Calculated properties

* Ca2NCl [R-3m]: PET-OMAD-S (machine-learned potential) isotropic shear modulus μ (Hill approximation) 40.98 GPa, polycrystalline Young's modulus (Hill) 100.7 GPa, second-order elastic constant C11 128.1 GPa, second-order elastic constant C12 34.26 GPa, second-order elastic constant C13 32.61 GPa, second-order elastic constant C33 104.6 GPa
* half-Heusler TiNiGe: PET-OMat-S (machine-learned potential) isotropic shear modulus μ (Hill approximation) 78.35 GPa, polycrystalline Young's modulus (Hill) 199.2 GPa, second-order elastic constant C11 238.5 GPa, second-order elastic constant C12 98.51 GPa, second-order elastic constant C44 84.47 GPa, Poisson's ratio ν_H in the Hill approximation 0.271
* Ba3CdF8 [Pm-3m]: PET-OMAD-S (machine-learned potential) isotropic shear modulus μ (Hill approximation) 20.68 GPa, polycrystalline Young's modulus (Hill) 56.57 GPa, ω_max(Γ) of the simulation cell 330.9 cm^-1, Poisson's ratio ν_H in the Hill approximation 0.368, longitudinal acoustic velocity (polycrystalline average) 4.319 km/s, shear sound speed (polycrystalline) 1.976 km/s
* RuO2 [P42/mnm]: PET-OMAD-S (machine-learned potential) isotropic shear modulus μ (Hill approximation) 91.83 GPa, polycrystalline Young's modulus (Hill) 246.9 GPa, second-order elastic constant C11 289.8 GPa, second-order elastic constant C12 249.8 GPa, second-order elastic constant C13 194.8 GPa, second-order elastic constant C33 575.3 GPa
* 1T-SnSe2 [P-3m1]: PBE+D3(BJ) isotropic shear modulus μ (Hill approximation) 19.24 GPa, polycrystalline Young's modulus (Hill) 48.75 GPa, second-order elastic constant C11 102.3 GPa, second-order elastic constant C12 28.53 GPa, second-order elastic constant C13 18.90 GPa, second-order elastic constant C33 31.45 GPa
* ZrSc3N4 [Pm-3m]: DFT-PBEsol isotropic shear modulus μ (Hill approximation) 177.1 GPa, polycrystalline Young's modulus (Hill) 423.3 GPa, ω_max(Γ) of the simulation cell 529.6 cm^-1, formation energy referenced to the Fm-3m phases of ZrN and ScN -50.92 meV/atom, Poisson's ratio ν_H in the Hill approximation 0.195, longitudinal acoustic velocity (polycrystalline average) 9.504 km/s
* antifluorite Li2Se [Fm-3m]: PET-OMAD-S (machine-learned potential) isotropic shear modulus μ (Hill approximation) 23.86 GPa, polycrystalline Young's modulus (Hill) 57.94 GPa, second-order elastic constant C11 63.38 GPa, second-order elastic constant C12 18.98 GPa, second-order elastic constant C44 25.03 GPa, ω_max(Γ) of the simulation cell 445.6 cm^-1
* zinc blende BAs: PET-OMAD-S (machine-learned potential) isotropic shear modulus μ (Hill approximation) 107.7 GPa, polycrystalline Young's modulus (Hill) 254.7 GPa, second-order elastic constant C11 243.3 GPa, second-order elastic constant C12 78.90 GPa, second-order elastic constant C44 129.1 GPa, ω_max(Γ) of the simulation cell 727.5 cm^-1 [lab value: shear modulus 128 GPa (zincblende, single crystal, averaged), Young's modulus 388 GPa (cubic, single crystal), C11 285 GPa (cubic, single crystal, 298 K), C12 79.5 GPa (zinc blende, single crystal, from C11 and literature bulk modulus), C44 149 GPa (cubic, single crystal, 298 K)]
* HfWVC2 [R3m]: SevenNet-0 (machine-learned potential) isotropic shear modulus μ (Hill approximation) 81.96 GPa, polycrystalline Young's modulus (Hill) 223.1 GPa, second-order elastic constant C11 368.1 GPa, second-order elastic constant C12 183.9 GPa, second-order elastic constant C13 221.6 GPa, second-order elastic constant C33 438.2 GPa
* matlockite-type BaFI: PET-OMAD-S (machine-learned potential) isotropic shear modulus μ (Hill approximation) 13.02 GPa, polycrystalline Young's modulus (Hill) 34.02 GPa, second-order elastic constant C11 49.09 GPa, second-order elastic constant C12 21.62 GPa, second-order elastic constant C13 25.65 GPa, second-order elastic constant C33 29.42 GPa [lab value: C11 55.8 GPa (sound velocities), C33 31.9 GPa (sound velocities)]
* KNaCl2 [P4/mmm]: DFT-PBEsol isotropic shear modulus μ (Hill approximation) 11.77 GPa, polycrystalline Young's modulus (Hill) 29.87 GPa, ω_max(Γ) of the simulation cell 202.0 cm^-1, formation energy referenced to the Fm-3m phases of NaCl and KCl 42.35 meV/atom, Poisson's ratio ν_H in the Hill approximation 0.269, longitudinal acoustic velocity (polycrystalline average) 4.238 km/s
* SrHCl [P4/nmm]: PET-OMAD-S (machine-learned potential) isotropic shear modulus μ (Hill approximation) 24.52 GPa, polycrystalline Young's modulus (Hill) 61.55 GPa, second-order elastic constant C11 77.18 GPa, second-order elastic constant C12 21.72 GPa, second-order elastic constant C13 31.20 GPa, second-order elastic constant C33 56.10 GPa
* TaMo2Pt [P42/mmc]: PET-MAD-S 1.6 (machine-learned potential) isotropic shear modulus μ (Hill approximation) 77.35 GPa, polycrystalline Young's modulus (Hill) 207.2 GPa, second-order elastic constant C11 407.2 GPa, second-order elastic constant C12 120.7 GPa, second-order elastic constant C13 134.0 GPa, second-order elastic constant C33 345.0 GPa
* Nowotny–Juza LiZnAs: DFT-PBEsol isotropic shear modulus μ (Hill approximation) 43.90 GPa, polycrystalline Young's modulus (Hill) 106.0 GPa, second-order elastic constant C11 109.8 GPa, second-order elastic constant C12 35.69 GPa, second-order elastic constant C44 49.16 GPa, Poisson's ratio ν_H in the Hill approximation 0.207
* delafossite CuGaO2 [R-3m], under 15 GPa: PET-OMAD-S (machine-learned potential) isotropic shear modulus μ (Hill approximation) 50.29 GPa, polycrystalline Young's modulus (Hill) 140.6 GPa, second-order elastic constant C11 310.3 GPa, second-order elastic constant C12 140.0 GPa, second-order elastic constant C13 159.4 GPa, second-order elastic constant C33 636.3 GPa
* Ta2TiC3 [Immm]: PET-OMAD-S (machine-learned potential) isotropic shear modulus μ (Hill approximation) 165.4 GPa, polycrystalline Young's modulus (Hill) 414.7 GPa, Poisson's ratio ν_H in the Hill approximation 0.253, longitudinal acoustic velocity (polycrystalline average) 6.560 km/s, shear sound speed (polycrystalline) 3.771 km/s, elastic-constant Debye temperature T_D 567.5 K
* CuInS2 [R-3m]: PET-OMAD-S (machine-learned potential) isotropic shear modulus μ (Hill approximation) 10.95 GPa, polycrystalline Young's modulus (Hill) 31.04 GPa, second-order elastic constant C11 73.76 GPa, second-order elastic constant C12 35.06 GPa, second-order elastic constant C13 49.43 GPa, second-order elastic constant C33 217.9 GPa
* LiF, under 20 GPa: DFT-PBE isotropic shear modulus μ (Hill approximation) 84.23 GPa, polycrystalline Young's modulus (Hill) 211.3 GPa, second-order elastic constant C11 268.9 GPa, second-order elastic constant C12 80.82 GPa, second-order elastic constant C44 78.25 GPa [lab value: LiF (Fm-3m) at ambient pressure: shear modulus 48.8 GPa, Young's modulus 110 GPa, C12 42.4 GPa (single crystal), C44 62 GPa (single crystal); LiF (NaCl type, Fm-3m) at ambient pressure: C11 113.97 GPa (single crystal, 298 K)]
* Lu3InC [Pm-3m]: PET-OMAD-S (machine-learned potential) isotropic shear modulus μ (Hill approximation) 65.51 GPa, polycrystalline Young's modulus (Hill) 157.6 GPa, second-order elastic constant C11 192.6 GPa, second-order elastic constant C12 36.49 GPa, second-order elastic constant C44 58.26 GPa, Poisson's ratio ν_H in the Hill approximation 0.203
* ilmenite-type MgTiO3: PET-OMAD-S (machine-learned potential) isotropic shear modulus μ (Hill approximation) 87.27 GPa, polycrystalline Young's modulus (Hill) 223.2 GPa, second-order elastic constant C11 320.7 GPa, second-order elastic constant C12 140.6 GPa, second-order elastic constant C13 90.31 GPa, second-order elastic constant C33 253.5 GPa
* B20 FeSi, under 16 GPa: DFT-PBEsol isotropic shear modulus μ (Hill approximation) 182.3 GPa, polycrystalline Young's modulus (Hill) 458.1 GPa, second-order elastic constant C11 542.0 GPa, second-order elastic constant C12 198.7 GPa, second-order elastic constant C44 189.8 GPa, Poisson's ratio ν_H in the Hill approximation 0.256 [lab value: FeSi (P213) at ambient pressure: shear modulus 116.5 GPa (ultrasonic interferometry with synchrotron X-rays), Young's modulus 310 GPa, C11 316.7 GPa (single crystal, 300 K), C12 113 GPa (single crystal, 300 K), C44 139.2 GPa (single crystal, 6.5 K, ultrasonic pulse-echo)]
* CdHgSe2 [P-4m2]: DFT-PBEsol isotropic shear modulus μ (Hill approximation) 14.59 GPa, polycrystalline Young's modulus (Hill) 40.01 GPa, second-order elastic constant C11 76.49 GPa, second-order elastic constant C12 32.86 GPa, second-order elastic constant C13 46.33 GPa, second-order elastic constant C33 62.04 GPa
* InB3P4 [P-43m]: PET-OMAD-S (machine-learned potential) isotropic shear modulus μ (Hill approximation) 70.70 GPa, polycrystalline Young's modulus (Hill) 178.5 GPa, ω_max(Γ) of the simulation cell 656.5 cm^-1, formation energy referenced to the F-43m phases of InP and BP 400.4 meV/atom, Poisson's ratio ν_H in the Hill approximation 0.263, empirical-model Hv 10.68 GPa
* SrGaGeH [P3m1], +1.5% biaxial strain parallel to (0001): DFT-PBEsol isotropic shear modulus μ (Hill approximation) 40.11 GPa, polycrystalline Young's modulus (Hill) 93.34 GPa, second-order elastic constant C11 124.4 GPa, second-order elastic constant C12 22.79 GPa, second-order elastic constant C13 20.90 GPa, second-order elastic constant C33 61.13 GPa
* hexagonal diamond Si: DFT-PBEsol isotropic shear modulus μ (Hill approximation) 60.97 GPa, polycrystalline Young's modulus (Hill) 150.2 GPa, second-order elastic constant C11 185.7 GPa, second-order elastic constant C12 53.46 GPa, second-order elastic constant C13 37.83 GPa [lab value: Si (Fd-3m): shear modulus 66.2 GPa, Young's modulus 161 GPa (polycrystal)]
* Hf2ZrTiN4 [I4/mmm]: PET-OMat-S (machine-learned potential) isotropic shear modulus μ (Hill approximation) 136.4 GPa, polycrystalline Young's modulus (Hill) 346.7 GPa, second-order elastic constant C11 506.3 GPa, second-order elastic constant C12 126.7 GPa, second-order elastic constant C13 122.8 GPa, second-order elastic constant C33 512.2 GPa
* Al3NAs2 [I-4m2]: DFT-PBEsol isotropic shear modulus μ (Hill approximation) 46.53 GPa, polycrystalline Young's modulus (Hill) 120.0 GPa, second-order elastic constant C11 179.3 GPa, second-order elastic constant C12 56.29 GPa, second-order elastic constant C13 72.81 GPa
* LiGa3 [Pm-3m]: PET-OMAD-S (machine-learned potential) isotropic shear modulus μ (Hill approximation) 16.51 GPa, polycrystalline Young's modulus (Hill) 45.67 GPa, second-order elastic constant C11 93.26 GPa, second-order elastic constant C12 50.95 GPa, second-order elastic constant C44 13.98 GPa, Poisson's ratio ν_H in the Hill approximation 0.383
* ScInAlN3 [P3m1], under uniaxial strain of +2% in the [0001] direction: DFT-PBEsol isotropic shear modulus μ (Hill approximation) 120.5 GPa, polycrystalline Young's modulus (Hill) 301.3 GPa, second-order elastic constant C11 397.8 GPa, second-order elastic constant C12 130.7 GPa, second-order elastic constant C13 80.51 GPa
* CdZnTe2 [R3m]: PET-OMAD-S (machine-learned potential) isotropic shear modulus μ (Hill approximation) 18.44 GPa, polycrystalline Young's modulus (Hill) 48.25 GPa, second-order elastic constant C11 68.38 GPa, second-order elastic constant C12 27.88 GPa, second-order elastic constant C13 26.16 GPa, second-order elastic constant C33 81.07 GPa
* AlBPSb [P3m1]: PET-OMAD-S (machine-learned potential) isotropic shear modulus μ (Hill approximation) 48.95 GPa, polycrystalline Young's modulus (Hill) 123.7 GPa, second-order elastic constant C11 161.8 GPa, second-order elastic constant C12 58.32 GPa, second-order elastic constant C13 31.42 GPa, second-order elastic constant C33 220.7 GPa
* CsRbI2 [P4/mmm]: DFT-PBEsol isotropic shear modulus μ (Hill approximation) 4.75 GPa, polycrystalline Young's modulus (Hill) 12.37 GPa, ω_max(Γ) of the simulation cell 75.26 cm^-1, formation energy referenced to the Fm-3m phases of RbI and CsI 8.029 meV/atom, Poisson's ratio ν_H in the Hill approximation 0.302, longitudinal acoustic velocity (polycrystalline average) 2.121 km/s